formula & space group & case & functional & remark & result & experimental value \\
\hline
ordered LaNiGa$_{1.5}$Al$_{0.5}$ & Amm2, No. 38 & under biaxial strain of +3% in the (010) plane & MACE-MPA-0 (machine-learned potential) & - & volume per atom 21.0 Å³/atom & - \\
cadmium carbonate & Pnma, No. 62 & at the lattice parameters of SrCO$_3$ & PBEsol & - & average electron effective mass 0.59 m0 & - \\
HMnO$_2$ & I4/m, No. 87 & - & PBEsol & - & density of states within about 0.4 eV of the Fermi energy 0.214 states/eV per atom; highest spin moment of any atom 3.677 μ_B; E − E(P21/c) 89.21 meV per atom & - \\
Ga7AlP3As5 & Cm & - & PET-OMAD-S (machine-learned potential) & without LO-TO splitting & ω$_{max}$(Γ) 406 cm^-1 & - \\
ScNaO$_2$ & I4$_1$/amd, No. 141 & at a pressure of 6 GPa & PBEsol & - & ΔV/V -4.391 % & - \\
ordered Ta$_{0.5}$Nb$_{0.5}$C & P4/mmm, No. 123 & at a pressure of 2.5 GPa & r2SCAN & - & volume per atom 11.1 Å³/atom & - \\
BiNbTe4 & P-6m2 & - & PBE & doubtful: it includes the strain energy of another functional's geometry & ΔH$_f$ -0.12 eV per atom & - \\
ordered Mg$_{0.5}$Zn$_{0.5}$O & P$\bar{3}$m1, No. 164 & +2.4% strain applied along the [11$\bar{2}$0] axis & PBEsol & - & lowest ω$_{opt}$(Γ) (< 0 if imaginary) 76.78 cm^-1 & - \\
titanium nitride fluoride & F$\bar{4}$3m, No. 216 & - & rSCAN & - & ΔH$_f$ -2.13 eV per atom & - \\
rock salt niobium monocarbide & - & - & AM05 & - & bulk modulus 319 GPa & bulk modulus 307 GPa (initial value from lattice parameter compression, shock-based marker pressure scale, high-pressure X-ray diffraction) \\
Cu2InGaO4 & P-3m1 & +2.4% biaxial strain in the (10-10) plane, other dimensions held & HSE03 & - & theoretical energy gap 1.19 eV & - \\
Cs2HF & R-3m & -1.2% uniaxial strain along [0001] & LDA & doubtful; without LO-TO splitting & ω$_{max}$(Γ) 636 cm^-1 & - \\
ordered HgSe$_{0.8}$Te$_{0.2}$ & I$\bar{4}$m2, No. 119 & +2% strain applied along the [001] axis & LDA & - & volume per atom 29.3 Å³/atom & - \\
SnCdPb$_3$S$_5$ & I4mm, No. 107 & - & HSEsol & - & theoretical energy gap 0.49 eV & - \\
Mg3ZnS4 & Pm-3m & at 6 GPa & HSE06 & - & theoretical energy gap 1.27 eV & - \\
Co$_3$Fe$_3$Si$_2$ & R3m, No. 160 & under biaxial strain of -0.5% in the (0001) plane & BLYP & - & net magnetization 1.29 μB/atom & unstrained Fe1.5Co1.5Si (alloy, Fm-3m): saturation moment per atom 1.405 μB (1.8 K, SQUID magnetometry) \\
Mn$_2$SrAs$_2$ & P$\bar{3}$m1, No. 164 & - & LDA & not the ground state & volume per atom 18.7 Å³/atom & - \\
copper(II) oxide & - & nanosheet & LDA & doubtful: a missing or small moment may come from starting with too little spin, or none & density of states within about 0.2 eV of the Fermi energy 0.456 states/eV per atom & - \\
Al$_7$SrBaGe & P4mm, No. 99 & under biaxial strain of +1% in the (001) plane & PET-OMat-S (machine-learned potential) & - & strain energy 1.123 meV per atom; ⟨σ$_∥$⟩ (tension positive) 0.798 GPa & - \\
InGa2N2As & P3m1 & - & PW91 & - & volume per atom 16.9 Å³/atom & - \\
WTaC$_2$ & P3m1, No. 156 & - & PBEsol & - & volume per atom 13.1 Å³/atom & - \\
marcasite iron ditelluride & - & -2% strain applied along the [010] axis & PBE & without LO-TO splitting & ω$_{max}$(Γ) 272 cm^-1 & - \\
MgZn2HgSe4 & Pmm2 & +1% biaxial strain in the (001) plane, other dimensions held & PBE & without LO-TO splitting & ω$_{max}$(Γ) 283 cm^-1 & - \\
fcc aluminum & - & -1% strain applied along the [111] axis & PBE & - & volume per atom 16.4 Å³/atom & unstrained Al (Fm-3m): volume 16.41 Å³/atom (diffraction) \\
ordered CsGeCl$_{1.5}$I$_{1.5}$ & P$\bar{4}$m2, No. 115 & - & HSE06@PBE & - & theoretical min. direct gap 0.808 eV & - \\
Ga$_2$InLuO$_6$ & P$\bar{3}$m1, No. 164 & - & SevenNet-l3i5 (machine-learned potential) & without LO-TO splitting & ω$_{max}$(Γ) 641 cm^-1 & - \\
ordered Zr$_{0.25}$Ti$_{0.75}$Si & Pm, No. 6 & - & WC & doubtful: it includes the strain energy of another functional's geometry & ΔH$_f$ -0.84 eV per atom & - \\
Ni$_4$ZrCaGe$_4$ & C2/m, No. 12 & +1% biaxial strain parallel to (100), zero out-of-plane strain & PBEsol & - & theoretical energy gap 0.00 eV & - \\
Pt$_3$VSe$_8$ & P2/m, No. 10 & - & PBE & - & net magnetization 0.13 μB/atom & - \\
In$_2$Sc$_5$N$_7$ & C2/m, No. 12 & under biaxial strain of +1.6% in the (010) plane & B3LYP & - & theoretical min. direct gap 2.387 eV & - \\
CdPbSe2 & P-6m2 & - & rVV10 & - & density of states within about 0.2 eV of the Fermi energy 0.375 states/eV per atom & - \\
PdSr$_2$O$_3$ & Immm, No. 71 & - & r2SCAN & - & volume per atom 15.1 Å³/atom & volume 15.05 Å³/atom (diffraction) \\